As12 La1 Rh4 in Im-3 by r2SCAN meta-GGA -> calculated bandgap energy 0.00 eV
Ag2 I1 Na1 Se1 in Fmm2 by r2SCAN+rVV10 -> calculated bandgap energy 0.57 eV
La2SnI2 in P-3m1 by r2SCAN meta-GGA -> calculated bandgap energy 0.45 eV
iron dioxide (FeO2) in Pbca by r2SCAN+U -> calculated bandgap energy 0.00 eV
RbLuTe2 in R-3m by r2SCAN+rVV10 -> calculated bandgap energy 1.63 eV
Al1 Co1 Ni1 O4 in P2/c by r2SCAN+U -> calculated bandgap energy 1.73 eV
Br1 F5 Nb2 O2 in P1 by HSE06 hybrid DFT -> calculated bandgap energy 2.63 eV
Br1 Cd1 S2 Sb1 in C2/m by G0W0 with spin-orbit coupling -> calculated bandgap energy 2.50 eV
Al2 Ra1 Se4 in C2 by HSEsol -> calculated bandgap energy 3.45 eV
Ag1 B1 S3 Zn1 in C2221 by r2SCANh -> calculated bandgap energy 3.10 eV
Br2 Fe1 Rb1 S1 in Pbcm by r2SCAN+rVV10 -> calculated bandgap energy 1.47 eV
F5 Rb1 Ti1 in I4/mmm by HSE06 hybrid DFT -> calculated bandgap energy 6.14 eV
Ba1 Cs2 I6 Sr1 in P21/c by HSE06 hybrid DFT -> calculated bandgap energy 4.66 eV
Ge1 Li2 O6 Te1 in R3 by r2SCAN+rVV10 -> calculated bandgap energy 4.11 eV [measured: band gap = 4.65 eV (powder, diffuse reflectance)]
antimony selenoiodide (SbSeI) in Pnma by HSE06 hybrid DFT -> calculated bandgap energy 1.99 eV [measured: band gap = 1.7 eV (single crystal, indirect)]
Cd1 In2 Pb1 Te4 in C2 by r2SCAN+rVV10 -> calculated bandgap energy 0.94 eV
Bi1 Cs1 F8 Pb2 in P-3m1 by HSE06 hybrid DFT -> calculated bandgap energy 5.23 eV
rock-salt calcium selenide by DD-r2SCANH with spin-orbit coupling -> calculated bandgap energy 3.48 eV [measured: band gap = 3.85 eV (NaCl type, single crystal, 2 K, indirect, X conduction band to Γ valence band)]
Al5 Ce1 Cu2 in Immm by r2SCAN meta-GGA -> calculated bandgap energy 0.00 eV
Cu3AlS3 in P-31m by HSE06 hybrid DFT -> calculated bandgap energy 1.18 eV
Br5 I1 Ra3 in Imm2 by HSE06 hybrid DFT -> calculated bandgap energy 4.97 eV
YO(OH) in P21/m by HSE06 hybrid DFT -> calculated bandgap energy 5.78 eV
ErS2 in P21/c by r2SCAN meta-GGA (remark: 4f levels left out) -> calculated bandgap energy 0.71 eV
yttrium oxychloride (YOCl) in I4/mmm by HSE06 hybrid DFT -> calculated bandgap energy 6.20 eV
Ca2 In1 Li1 in Cmcm by r2SCAN meta-GGA -> calculated bandgap energy 0.00 eV
S4 Ta1 Tl3 in I-43m by HSE06 hybrid DFT -> calculated bandgap energy 3.29 eV [measured: optical gap = 2.6 eV (optical transmittance edge)]
RbCdAs in P-6m2 by HSE06 with spin-orbit coupling -> calculated bandgap energy 0.31 eV
KTl2(CO3)Cl in P63/mmc by HSE06 hybrid DFT -> calculated bandgap energy 3.81 eV
Li13Zn5Si2 in R3m by DFT (PBE) -> calculated bandgap energy 0.00 eV
CuB2PS2 in I-4m2 by r2SCANh -> calculated bandgap energy 1.12 eV
calcium iodide (CaI2) in P-3m1 by vdW-DF3-opt2 -> calculated bandgap energy 3.31 eV [measured: band gap = 6.0 eV]
layered perovskite LiLaTiO4 by DFT (PBE) -> calculated bandgap energy 2.35 eV